With r2SCAN0, we obtain for palmierite-type V2Ba3O8 (using the r²SCAN-relaxed structure) a computed band gap of 6.5 eV. In experiments on it, the optical gap is 3.57 eV (powder, diffuse reflectance edge).